DFT results

1. orthorhombic HfWO5 in Pmn2_1, orthorhombic: PBEsol lattice parameter a 3.835 Å, cell length b 3.903 Å, lattice constant c 13.21 Å, mass per unit volume 7.430 g cm⁻³, average nearest-neighbor distance 1.893 Å, minimum first-shell coordination distance d_min of W 1.782 Å
2. trigonal AgCo2 in P-3m1, trigonal, fixed RhCo2 cell: PBE electronic DOS in a window of about ±0.2 eV centered on the Fermi energy 0.691 states/eV per atom, Fermi-surface average of vF 4.110 10⁵ m/s, DOS spin polarization near EF -56.23 %, largest on-site spin moment 1.665 Bohr magnetons
3. trigonal GeBi2Sb2Te7 in P3m1, trigonal, under +2.25% shear between [1-100] and [0001]: rev-vdW-DF2 E(ε) − E(0) 1.680 meV/atom, shear component of the stress tensor 0.753 GPa
4. tetragonal Li2CdGeSe4 in I-42m, tetragonal: SevenNet-l3i5+D3(BJ) (machine-learned potential) E_form -0.75 eV/atom
5. rhombohedral MoSTe in R3m, rhombohedral: TASK CBM effective mass 0.58 m_e
6. ordered AlTe0.25Se0.25S0.5, two-dimensional (2D) nanosheet: LDA directional harmonic mean hole mass ⟨1/mh*⟩⁻¹ 0.231 m_e
7. tetragonal Ba3ZrTi2O9 in P4mm, tetragonal, -2% (001) biaxial strain: SevenNet-l3i5 (machine-learned potential) volume 13.9 Å3/atom
8. SnGeTe2, sheet: r²SCAN (remark: doubtful) IP 4.24 eV
9. tetragonal VMnP in P4/nmm, tetragonal, ε_biax = +3% in the (110) plane, all other strains zero: PBE (remark: doubtful) calculated electronic band gap 0.00 eV
10. cubic CsPbBr3 in Pm-3m, -0.8% uniaxial strain along [111]: PBEsol volume 42.1 Å3/atom [measured: unstrained CsPbBr3 (Pm-3m): volume = 40.45 Å³/atom (diffraction)]
11. orthorhombic TiSiO4 in Cmmm, orthorhombic: PBE calculated minimum direct energy gap 1.067 eV
12. cubic ZrSe2 in Fm-3m, cubic: r2SCAN+D3(BJ) volume 23.4 Å3/atom
13. orthorhombic MnCu7Sb4 in Amm2, orthorhombic, -1% uniaxial deformation along [001]: PET-OMat-S (machine-learned potential) E(ε) − E(0) 0.570 meV/atom, uniaxial stress (+ tensile, − compressive) -1.094 GPa
14. orthorhombic HfWTi2O8 in Imm2, orthorhombic, -2.4% uniaxial deformation along [010]: SevenNet-l3i5 (machine-learned potential) volume 11.5 Å3/atom
15. cubic ordered Al0.75Ga0.25As in P-43m, cubic, -2.25% (111) biaxial strain: PBE calculated minimum direct energy gap 1.149 eV [measured: unstrained Al0.75Ga0.25As (alloy, F-43m): smallest direct gap = 2.42 eV (300 K, Schottky barrier photoresponse)]
16. tetragonal Sr2LaCr2O7 in I4mm, tetragonal: PBE+U calculated lowest unoccupied minus highest occupied band energy on the Brillouin-zone sampling grid (can exceed the band gap, 0 if smaller than 0.1 eV) 0.00 eV